Simulation summary

Within DFT (PBEsol), Na2YSbS4 in P2/m is found to have a min. optical phonon freq. at Γ (imag. as negative) of 58.77 1/cm, a one-third of the trace of the high-frequency dielectric tensor of 7.220 and a long-wavelength index of refraction (isotropic average) of 2.687.

Ti₃Co₂Ir₃ in P6̄2m (under uniaxial strain of -1.2% in the [0001] direction) was studied in r2SCAN+SOC, where its density of states within about 0.2 eV of the Fermi energy equals 0.923 states/eV per atom, its strain energy equals 1.617 meV/atom and its σ (uniaxial, tension positive) equals -3.022 GPa.

NbMoCo2 in Cmmm was studied in LAK, where its E_form equals 0.29 eV/atom.

Ni₅SnSb in P4/mmm was studied in HSE06 hybrid DFT, where its E_form equals -0.17 eV/atom.

Within r2SCAN+rVV10, Zr₂MnB₄ in Immm is found to have a volume of 11.2 Å^3/atom.

Within r2SCAN meta-GGA, Y2GaAl in P4/mmm is found to have an e-ph resistivity at room temperature (I ∥ ab) of 22.35 micro-ohm cm, a phonon-limited resistivity along the c axis at room temperature of 22.55 micro-ohm cm, an electron-phonon coupling parameter of 0.279 and an average distance an electron travels between collisions at room temperature of 9.892 nm.

InAl₃N₄ in Pm (-2% biaxial strain parallel to (010)) was studied in DFT (PBEsol), where its computed minimum direct band gap equals 2.381 eV.

Within HSE06 hybrid DFT, B2 ruthenium aluminide ([001], [110] shear strain component = +4.5%) is found to have a density of states within about 0.2 eV of the Fermi energy of 0.622 states/eV per atom, a Fermi-surface average of v_F of 6.691 10⁵ m/s, a strain energy of 11.15 meV/atom and a shear stress τ of 6.011 GPa.

TiGe₃O₈ in C222 was studied in optB88-vdW, where its volume equals 11.3 Å^3/atom.

Within PET-MAD-S 1.6 (machine-learned potential), In₅Ga₂P₃Bi₄ in R3m (remark: without LO-TO splitting) is found to have a highest-frequency Γ mode without LO–TO splitting of 311 1/cm.

HfPd in P4/nmm was studied in RPA@r2SCAN, where its E_form equals -0.64 eV/atom. Experiment gives HfPd (Cmcm) a formation enthalpy of -134.8 kJ/mol (high-temperature mixing calorimetry at 1400 K).

MgHg₂S₃ in Cm was studied in HSE06 hybrid DFT, where its cell parameter a equals 4.142 angstrom, its unit-cell edge length b equals 12.36 angstrom, its c equals 5.809 angstrom, its density equals 5.825 g/cm³, its average nearest-neighbor distance equals 2.490 angstrom and its average distance d_avg from S to the 4 nearest atoms equals 2.526 angstrom.

Within DFT (PBEsol), KAgC₂N₂ in C2/m is found to have a highest Γ-point phonon frequency of the simulation cell of 2168 1/cm.

W₂Nb₂Si₇Ge in I4mm was studied in MS-PBEl, where its volume equals 14.2 Å^3/atom.

In3AlN3P in P3m1 was studied in r2SCAN meta-GGA, where its E_form equals -0.29 eV/atom.

L12 MnPt3 in Pm-3m (-1.6% biaxial strain in the (110) plane) was studied in DFT (PBEsol), where its volume equals 14.3 Å^3/atom. Experimentally, unstrained MnPt3 (Pm-3m) has a volume of 14.80 Å³/atom (diffraction).